compound	symmetry	case	functional	remark	result	measured
Zn8S4Se3Te	P3m1, no. 156	-	MACE-MPA-0 (machine-learned potential)	-	bulk modulus 59 GPa	-
ScGaIn2O6	R3, no. 146	+3.6% shear strain between [11-20] and [0001]	DFT (PBEsol)	doubtful	hole mass (harmonic mean over directions) 1.957 m_e	-
CsKMgSe2	P-4m2, no. 115	-	DFT-LDA	-	hole mass (harmonic mean over directions) 1.247 m_e	-
Ta3NbC4	Cmmm, no. 65	+2% biaxial strain in the (001) plane	DFT (PBEsol)	-	longest distance from Nb to its first shell of neighbours 2.274 Å; strain normal to the (001) plane -1.257 %	-
ScAlO3	R3m	-2% uniaxial strain along [11-20]	rev-vdW-DF2	-	volume 10.4 Å³ per atom	unstrained ScAlO3 (Pnma): volume 9.30 Å³/atom (293 K, diffraction)
La2CrO4	I4/mmm, no. 139	-	SevenNet-l3i5 (machine-learned potential)	-	lowest optical phonon at the zone centre (negative if imaginary) -101.6 cm⁻¹	-
In2SeS	-	sheet, +2% biaxial strain in its plane	SevenNet-0 (machine-learned potential)	-	lowest optical phonon at the zone centre (negative if imaginary) -28.64 cm⁻¹	-
AlSb	I-4m2, no. 119	-	DFT (r2SCAN)	-	formation energy 0.11 eV per atom	AlSb (F-43m): formation enthalpy -50.4 kJ/mol (298 K)
B3 HfN	-	+2.4% biaxial strain in the (001) plane	DFT (PBE)	-	density of states within about 0.2 eV of the Fermi level 0.334 states/eV per atom; mean Fermi velocity 7.268 10⁵ m/s; energy relative to the unstrained cell 15.64 meV/atom; mean in-plane stress, positive in tension 6.941 GPa	-
HfZrN2	P4/mmm, no. 123	-	DFT (PBEsol)	-	volume 11.6 Å³ per atom	-
Ba2ScTaO6	P4/mmm, no. 123	+0.5% uniaxial strain along [100]	DFT (PBEsol)	-	volume 13.9 Å³ per atom	-
Pb2Zn2Se2TeS	P3m1, no. 156	-	DFT (PBEsol)	without LO-TO splitting	highest zone-center phonon 289 cm⁻¹	-
TaWCo4	F-43m, no. 216	-	EAM (force field)	-	lowest optical phonon at the zone centre (negative if imaginary) 63.82 cm⁻¹	-
CuBrCl	-	sheet	DFT (PBE)	doubtful	work function 6.38 eV	-
η2-AlCu	-	+2.4% biaxial strain in the (100) plane	PBE+D4	-	density of states within about 0.2 eV of the Fermi level 0.222 states/eV per atom	-
CuInSSe	R3m, no. 160	-0.5% uniaxial strain along [11-20]	DFT (PBE)	-	computed band gap 0.00 eV	unstrained CuInSSe (alloy, I-42d): band gap 1.2 eV
ReO3-type WO3	-	-	RPBE	doubtful: it includes the strain energy of another functional's geometry	formation energy -1.97 eV per atom	formation enthalpy -843 kJ/mol (ReO3 type)
GeSb2S4	R-3m, no. 166	-0.5% biaxial strain in the (0001) plane	rVV10	-	volume 23.2 Å³ per atom	-
Zr3Si3N8	R3, no. 146	-	DFT-LDA	-	computed smallest direct gap 2.402 eV	-
SiGe5N8	Pm, no. 6	-	hybrid DFT (HSE06)	-	computed band gap 3.66 eV	-
CaMoSe2Cl	I-4m2, no. 119	-	DFT-LDA	-	formation energy -0.94 eV per atom	-
Na3SI	R3m, no. 160	-	PET-OMat-S (machine-learned potential)	-	formation energy -1.16 eV per atom	-
KBiTi2O6	Amm2, no. 38	-	DFT (PBE)	-	electron effective mass 2.57 electron masses	-
BaPbZr2O6	Pmm2, no. 25	-	DFT (PBE)	-	volume 15.0 Å³ per atom	-
VC	P63/mmc, no. 194	started as wurtzite	DFT (r2SCAN)	doubtful: it includes the strain energy of another functional's geometry	energy relative to the rocksalt structure 76.65 meV/atom	-
SnCl2	-	sheet, on the lattice of PbCl2	DFT (PBE)	-	electron affinity 4.45 eV	-
PdCrO2	C2/m	+2% biaxial strain in the (001) plane	DFT (PBEsol)	-	magnetic moment 0.00 μB per atom	-
SnSi4	Cm	+0.5% biaxial strain in the (010) plane	DFT (PBE)	doubtful: the gap is so narrow that the bands may be inverted	electron effective mass 0.25 electron masses	-
InGaAl4P6	C222, no. 21	+1.5% uniaxial strain along [010]	DFT (PBEsol)	-	volume 21.2 Å³ per atom	-
MoMg	Pm-3m	on the lattice of TiMg	DFT (PBE)	doubtful	largest spin moment on one atom 1.124 μB	-
α-Si3N4	P31c	+1% uniaxial strain along [1-100]	MACE-MPA-0+D3(BJ) (machine-learned potential)	-	energy relative to the unstrained cell 1.112 meV/atom; uniaxial stress, positive in tension 3.413 GPa	-
YLuF6	P2/m, no. 10	-	DFT (PBE)	-	bulk modulus 85 GPa	-